DFT results

compound; symmetry; case; functional; remark; result; observed
orthorhombic AgCu5; No. 65; (010) surface plane, 5.5 Å film; r2SCAN+SOC; -; density of states within about 0.2 eV of the Fermi level 0.344 states/eV per atom; -
MnP-type platinum monogermanide; -; -; r²SCAN; -; volume 16.4 Å³ per atom; volume 16.08 Å³/atom (diffraction)
ScO; R-3m; (11-20) surface, 6.6 Å film; MACE-MPA-0+D3(BJ) (machine-learned potential); -; surface energy 0.98 J/m²; -
alpha-copper divanadate; -; (010) surface plane, 15.2 Å film; r²SCAN; not the ground state; ionization energy 6.85 eV; -
tetragonal Nb8Ir; No. 139; (100) surface plane, 4.8 Å film; GGA-PBEsol; -; density of states within about 0.2 eV of the Fermi level 1.065 states/eV per atom; -
orthorhombic MgHf2In3; No. 65; Al dopant on a Mg site (Al(Mg)), 1 in 6; GGA-PBEsol; -; density of states within about 0.4 eV of the Fermi level 0.396 states/eV per atom; -
trigonal Ge4Si5C3; No. 156; neutral Ge-on-C antisite defect (Ge(C)) (site 2 of 3), 36-atom cell; GFN1-xTB (tight binding); -; density of states within about 0.4 eV of the Fermi level 0.136 states/eV per atom; -
trigonal nickel monoaluminide; No. 164; -; GGA-PBEsol; doubtful: a missing or small moment may come from starting with too little spin, or none; density of states within about 0.4 eV of the Fermi level 1.133 states/eV per atom; -
rhombohedral ordered Cs0.25Rb0.75Au; No. 166; (11-20) surface plane, 11.5 Å film; optPBE-vdW; -; electron affinity 2.75 eV; -
tetragonal NpSi3; No. 123; neutral vacancy on the Si sublattice (V(Si)) (site 2 of 2), 32-atom cell, Np-rich; r²SCAN; doubtful; formation energy 0.13 eV; -
tetragonal BaAg2Zn2; No. 139; (100) surface plane, 7.1 Å film; r²SCAN; -; theoretical band gap 0.00 eV; -
Zr4NS; -; (110) film, about 8 Å thick ({100} on the underlying tetragonal axes); HISS+SOC; -; theoretical band gap 0.00 eV; -
orthorhombic LaRu2Sb2; No. 67; -; GGA-PBEsol; -; density of states within about 0.4 eV of the Fermi level 0.650 states/eV per atom; -
HfAt4; P-1; neutral Hf vacancy, 30-atom cell, Hf-rich; rVV10; -; formation energy 3.83 eV; -
tetragonal WOs2Ga; No. 123; -; GGA-PBEsol; -; theoretical band gap 0.00 eV; -
tetragonal MgLa2InN; No. 123; neutral vacancy on the Mg sublattice (V(Mg)), 30-atom cell, from the pure elements; rev-vdW-DF2; doubtful: it includes the strain energy of another functional's geometry; formation energy 1.39 eV; -
orthorhombic TaV2Ni6Zn3; No. 65; -; GGA-PBEsol; -; "longitudinal speed of sound in a polycrystal 5.678 km/s; transverse speed of sound in a polycrystal 3.000 km/s; elastic Debye temperature 437.8 K"; -
2H-NbSe2; P63/mmc; S substituting for Se, 1 in 16; DFT-LDA; doubtful: the cells may differ in a second way, such as a distortion that only some of them made, so their differences needn't come from the stated change; density of states within about 0.4 eV of the Fermi level 0.691 states/eV per atom; -
monoclinic SrMg3SnN4; No. 8; (010) surface plane, 3.4 Å film; optPBE-vdW; -; electron affinity 3.31 eV; -
cubic Sc2RhZn; No. 225; (110) surface plane, 9.2 Å film; r2SCAN+rVV10; -; surface energy 1.61 J/m²; -
monoclinic ZrTiSn2Te8; No. 8; -; rev-vdW-DF2; -; energy of mixing from TiSnTe4 and ZrSnTe4 in the Cmc21 structure 1.553 meV/atom; -
orthorhombic ZrSc2Pt3Zn3; No. 38; -; GGA-PBEsol; -; "density of states within about 0.4 eV of the Fermi level 0.679 states/eV per atom; highest zone-centre vibration of the computed cell 229.1 cm⁻¹; energy of mixing from ScPtZn and ZrPtZn in the P-62m structure 2.751 meV/atom"; -
hexagonal Cr4GeC2As; No. 187; P dopant on a C site (P(C)), 1 in 8; GGA-PBEsol; doubtful: the cells may be in different spin or electronic states, so their differences needn't come from the stated change; "density of states within about 0.4 eV of the Fermi level 0.921 states/eV per atom; spin polarisation near the Fermi level 7.77 %; net spin moment of the cell 3.402 μB; largest spin moment on one atom 1.129 μB"; -
RbZnAuTe2; Cmme; -; BLYP+D3(BJ); -; electron effective mass 0.40 electron masses; -
SrSbO2Cl; P21/m; (010) surface, 4.2 Å film; HSEsol; -; electron affinity 2.79 eV; -
gamma-H4NI; -; -; r2SCAN+SOC; doubtful; hole mass (harmonic mean over directions) 0.951 m_e; -
aluminate sodalite Cd4Al6O12S; -; neutral Al-on-Cd antisite defect (Al(Cd)), 46-atom cell, from the pure elements; r²SCAN; -; formation energy -1.37 eV; -
monoclinic La3Pd4; No. 11; neutral vacancy on the La sublattice (V(La)) (7-fold site), 28-atom cell; N12; -; density of states within about 0.4 eV of the Fermi level 0.674 states/eV per atom; -
La7Bi3N2; Cmmm; -; GGA-PBEsol; -; elastic Debye temperature 216.6 K; -
L12 Mn3Sb; Pm-3m; -; r2SCAN+rVV10; -; magnetic moment 2.79 μB per atom; -
orthorhombic Cd4MgHgZn2Te8; No. 44; -; GGA-PBEsol; -; "hole mass (harmonic mean over directions) 0.178 m_e; energy of mixing from Cd2HgZnTe4 and Cd2MgZnTe4 in the Amm2 structure 0.648 meV/atom"; -
tetragonal Hg2ZnTe3; No. 119; (100) surface plane, 11.2 Å film; TM; -; ionization energy 4.94 eV; -